Simulation summary

compound	space group	measured	functional	V/N [Å³/atom]
In2GaAsSb2	Imm2	-	DFT (r2SCAN)	31
ZnCdIn4S8	F-43m	-	DFT (r2SCAN)	22
PdNi4	R-3m	-	MACE-MPA-0 (machine-learned potential)	12
HfSn3O8	Immm	-	DFT (r2SCAN)	12
Nb2Cr2CN	P4mm	-	DFT-PBEsol	11
InGa2AlO6	Cm	-	DFT-PBEsol	11
PbMg5TeSSe4	Cm	-	PET-OMat-S+D3(BJ) (machine-learned potential)	28
Co3Al8	C2/m	-	DFT (LDA)	13
FeSi-type ruthenium monosilicide	-	-	MACE-MPA-0 (machine-learned potential)	13
In4PAs2Sb	Pmm2	-	DFT (LDA)	28
CdMgCl4	C2/m	-	r²SCAN+D3(BJ)-ATM	24
Y6Cd2AlGaS14	P3	-	DFT (LDA)	20
Hg2STe	R3m	-	DFT-PBE	32
galena (lead sulfide)	-	volume = 25.91 Å³/atom (150 K, diffraction)	DFT-PBEsol	26
CuAgZn4In2Se8	Amm2	-	PET-MAD-S 1.6 (machine-learned potential)	24
HfSTe	P63mc	-	PBE+D3(BJ)	25
Al2InGaP4	P-42m	-	DFT-PBE	22
SnGeSb4Te4S4	Cm	-	rev-vdW-DF2	28
titanium dioxide-II	-	TiO2 (P42/mnm): volume = 10.41 Å³/atom (diffraction)	DFT-PBE	10
Li3Cl2Br	I4/mmm	-	PET-OMat-S (machine-learned potential)	18
InGaAl2N4	Pm	-	PET-OMAD-S (machine-learned potential)	12
TiNbSi4	P21/m	-	DFT (r2SCAN)	15
Hf3WO8	Cmmm	-	PET-OMat-S (machine-learned potential)	13
Al3Pb	Pm-3m	-	DFT-PBE	21
zeta-Fe2N-type ditungsten carbide	-	-	DFT-PBEsol	12
1T-titanium diselenide	-	volume = 21.80 Å³/atom (diffraction)	PBE+D3(BJ)	20
Sn3Se4S2	P-1	-	r²SCAN+D3(BJ)	25
BiSbSe2Te	C2/m	-	MACE-MPA-0+D3(BJ) (machine-learned potential)	29
Zn3STe2	C222	-	DFT-PBEsol	25
FeCoNi	Imm2	-	MEAM (force field)	11
rock-salt PbTe	Fm-3m	volume = 33.36 Å³/atom (120 K, diffraction)	DFT-PBEsol	33
GeSc2SeTe3	Imm2	-	r²SCAN+rVV10	27